DFT (r2SCAN) gives CaAgMgF6 in P4_2nm, #102 a silver 4d occupation number per atom of 9.3, a centroid of the occupied Ag 4d PDOS (E_VBM = 0) of -2.44 eV, a fluorine 2p occupation number per atom of 5.8 and a centroid of the occupied F 2p PDOS (E_VBM = 0) of -2.92 eV. DFT (r2SCAN) predicts that CrFe14Ir in Cmmm, #65 has a net magnetic moment μ of 2.2 μB/atom. DFT (r2SCAN) predicts that the 99Ru Mössbauer spectrum of La3Ru2Zn9 in Immm has a Ru IS vs. Ru metal of -0.37 mm/s, a Ru quadrupole interaction eQV_zz of -0.31 mm/s, an EFG V_zz (Ru) of -3.95 ×10²¹ V/m² and an EFG asymmetry parameter η at the Ru site of 0.71. When InS (Pnnm) is measured, the volume is 23.29 Å³/atom (diffraction). r²SCAN+rVV10 predicts that indium monosulfide in Immm, #71 has a volume per atom of 26 A^3/atom. DFT (r2SCAN) predicts that Cs3TmF6 in P-1, #2 has an effective mass of electrons at an angle of 18° to [11−1] of 0.45 m₀, an effective mass of electrons at an angle of 22° to [1−10] of 0.48 m₀ and an electron effective mass at 15° from the c axis of 0.56 m₀. DFT (r2SCAN) predicts that La3Ir2Pd2Si4 in Immm, #71 has a shear elastic modulus of 53.9 GPa, a modulus of elasticity of 142 GPa, a Poisson's ratio of 0.32, a density of 8.52 g/cm3, a bulk modulus of 128 GPa and a universal anisotropy factor A_U of 0.24. DFT (r2SCAN) predicts that Al2TeO6 in P4_2/mnm, #136 has an electron DOS mass m_de of 0.46 m₀, a N_c at room temperature of 7.9e+18 cm⁻³, an energy offset of the second conduction band from the first of 0.75 eV, an effective mass (holes) of 1.4 m₀, a density-of-states mass m_d* for holes of 1.4 m₀ and a N_v at room temperature of 4e+19 cm⁻³. DFT (r2SCAN) gives Mn2NbAl in P4/mmm, #123 a d_NN(Mn–Al) of 2.68 angstrom and a d_NN(Mn–Nb) of 2.68 angstrom.